trigonal Ta<sub>2</sub>HfO<sub>6</sub> [P-3m1, #164], (10-10) slab, 12.6 Å film
functional: PBE
work function Φ: 3.1 eV

Ag [Im-3m]
functional: PBE+D3(BJ)
mean atomic volume: 17 Å^3/atom
expt.: Ag (Fm-3m): volume = 17.05 Å³/atom (293 K, diffraction)

cubic LiH (lithium hydride) [Fm-3m, #225], (110) slab, 8.5 Å film
functional: HSE06
EA: 0.8 eV

trigonal ordered In<sub>0.5</sub>Ga<sub>0.25</sub>Al<sub>0.25</sub>Sb [P3m1, #156], (11-20) slab, 11.2 Å film
functional: LDA
EA: 3.9 eV